Simulation summary

formula, symmetry, case, measured, theory, remark, result
Sc2InN3, P-3m1, -, -, PBEsol, -, volume per atom 11.6 A^3/atom
ZrNbSi2, R-3m, -, -, PBEsol, -, incompressibility 140 GPa
rutile-type iridium(IV) oxide, -, under 9 GPa, "IrO2 (rutile, P42/mnm) at ambient pressure: highest zone-centre phonon 752 cm⁻¹ (Raman scattering)", PET-OMAD-S (machine-learned potential), without LO-TO splitting, highest optical phonon frequency at Γ 824 cm-1
ScInN2, P-4m2, under uniaxial strain of -1.2% in the [001] direction, -, PBEsol, -, ⟨ε_⊥⟩ 0.481 %
A15 Mo3Ge, -, -, -, r2SCAN, -, volume per atom 15.1 A^3/atom
L21 HfNi2Al, -, -, -, LDA, -, volume per atom 13.1 A^3/atom
HfTaCN, P3m1, -, -, WC, doubtful: it includes the strain energy of another functional's geometry, ΔH_f -1.32 eV/atom
zinc-blende GaP, F-43m, at 1 GPa, "GaP (zincblende, F-43m): electron mobility 200 cm²/(V s) (300 K, donor density about 1e15 cm-3); GaP (zincblende, F-43m) at ambient pressure: hole mobility 150 cm²/(V s) (300 K)", PBEsol on HSE06 bands with spin–orbit coupling, -, orientation-averaged electron mobility at room temperature 286.4 cm² V⁻¹ s⁻¹; directionally averaged hole mobility at room temperature 249.6 cm² V⁻¹ s⁻¹
CsCl-type LaHg, Pm-3m, -, volume 28.85 Å³/atom (diffraction), PBE, -, volume per atom 30.2 A^3/atom
Rb2PtC2, P-3m1, -1.5% (0001) biaxial strain, "unstrained Rb2PtC2 (P-3m1): a = 5.369, c = 5.224 Å (diffraction)", PBEsol, -, unit-cell parameter a 5.270 Å; c 5.194 Å; density 5.184 g/cm^3; mean nearest-neighbor separation 2.137 Å; smallest first-neighbour distance of platinum 1.959 Å; longest Pt–neighbour distance in the first coordination sphere 1.959 Å
NiAgCu2, I4/mmm, -, -, r2SCAN, -, volume per atom 12.6 A^3/atom
LaPd2, P6/mmm, -, -, r2SCAN+SOC, -, D(E) averaged from about 0.2 eV below to about 0.2 eV above E_F 0.553 states/eV per atom; average electron speed at the Fermi level 4.564 10⁵ m/s